Calculated properties

Al1 Sb1, biaxially strained by -4.5% in the (001) plane by DFT-PBE (remark: without LO-TO splitting) → maximum zone-center phonon frequency (no LO-TO splitting) 325 cm-1 [measured: unstrained Al1 Sb1 (F-43m): highest zone-centre phonon 319 cm⁻¹ (infrared reststrahlen reflectivity)]
O9 Pb3 Ti2 Zr1 (P3̄m1) by DFT-PBE (remark: without LO-TO splitting) → maximum zone-center phonon frequency (no LO-TO splitting) 802 cm-1
Co1 Fe2 Pt1 (P6̄m2) by SevenNet-0 (machine-learned potential) (remark: without LO-TO splitting) → maximum zone-center phonon frequency (no LO-TO splitting) 261 cm-1
CuMg (Pm-3m) by AM05 (remark: without LO-TO splitting) → maximum zone-center phonon frequency (no LO-TO splitting) 245 cm-1